Computed values

Compound  Symmetry  System  Functional  Remark  Result  experiment
ordered CdS0.25Se0.5Te0.25  No. 115  -  rMGGAC  -  computed bandgap 1.69 eV  -
RhCu2  No. 189  -  LDA  -  magnetization M 0.00 Bohr magnetons per atom  -
TiP-type ZrAs  No. 194  -  PBEsol  -  ρ(300 K) 30.9 uOhm cm  resistivity = 393 μΩ cm (powder, 300 K, four-lead)
Al3P2As  No. 156  -  QSGW  -  computed bandgap 2.35 eV  -
Ga3PO7  R3m  -  BEEF-vdW  -  enthalpy of formation -2.01 eV per atom  -
In2IClBr4  P1  -  B1WC  -  computed bandgap 3.41 eV  -
Fr2SeS2  Cmc21  -  PBEsol  -  volume 35.0 Å³/atom  -
wurtzite AlP  No. 186  +2% (0001) biaxial strain  PET-OMat-S (machine-learned potential)  -  volume 21.5 Å³/atom  -
SrHN  I4mm  -  DD-RSH-CAM  -  computed minimum direct energy gap 3.947 eV  -
K2SnCl2I4  No. 12  -  PBEsol  -  reciprocal of the direction-averaged inverse hole effective mass 0.815 m0  -
ZnAl2SnN4  No. 82  -  LDA  -  reciprocal of the direction-averaged inverse hole effective mass 0.541 m0  -
CdRuPdIn  No. 216  -  PBEsol  -  enthalpy of formation -0.11 eV per atom  -
BaCaMg  No. 107  (110) biaxial strain, ε_∥ = +2%, ε_⊥ = 0  PET-OMat-S (machine-learned potential)  without LO-TO splitting  ω_max(Γ) 165 1/cm  -
AlPt2In  Cmcm  -  PBEsol  -  ρ(300 K) 9.0 uOhm cm  -
ordered Mg2Si0.5Ge0.5O4  No. 216  -  PBEsol  -  direction-averaged optical dielectric constant 3.270; directionally averaged long-wavelength refractive index 1.808; signed birefringence (n_ε − n_ω) 0.000  -
vacancy-ordered double perovskite Rb2SnCl6  -  under uniaxial strain of -2% in the [001] direction  G0W0+BSE  -  E_b^exc of the direct-exciton ground state 1.330 eV; refractive index at 589 nm including excitonic effects 1.702  unstrained Rb2SnCl6 (Fm-3m): refractive index = 1.665 (powder, at 589 nm, grain immersion in white light)